Calculated properties

crystal; space group; system; lab value; method; remark; net magnetic moment [μB/atom]
Ba3Mn2O5; Immm; on the lattice of Ba3Cu2O5; -; PBEsol; -; 0.69
Sr2LaFeO6; Fm-3m; -; -; BLYP; not the ground state; 0.30
PtCo3Ge2; P4mm; -; -; rev-vdW-DF2; -; 0.43
gadolinium orthotantalate (GdTaO4); P2/c; +4.5% shear strain between [010] and [100]; unstrained GdTaO4 (C2/c): saturation moment per atom = 1.147 μB (powder, saturating magnetisation at 2 K and 9 T); PBEsol+U; -; 1.17
TiCrNiAl; F-43m; +2.4% uniaxial strain along [001], other dimensions held; -; PBEsol; -; 0.29
CrNi5; P4/mmm; -; -; PBEsol+SOC; -; 0.34
Mg2Sc2MoWO8; C2/m; -; -; PBEsol; not the ground state; 0.00
SrVF6; R-3m; -; -; AM05; -; 0.12
NbV2Au9; P-3m1; -; -; HSE06; -; 0.80
Ba2LaRuO6; R-3; +1.5% biaxial strain in the (0001) plane; -; HLE17; not the ground state; 0.30
CrMo2Pd6Zn3; Cmmm; -; -; r²SCAN; not the ground state; 0.31
CaMnF6; R-3; +1.5% biaxial strain in the (0001) plane; -; r²SCAN; -; 0.38
NiSnF6; R-3; -; -; r2SCAN+SOC; -; 0.25
Mg2ZnCu2O5; Imm2; -; -; TM; doubtful: the cell isn't fully relaxed; 0.20
CsDyS2; P63/mmc; -; -; HSE06; -; 1.25
Ca2CoO3; P-3m1; on the lattice of Ca2MnO3; -; LDA; -; 0.50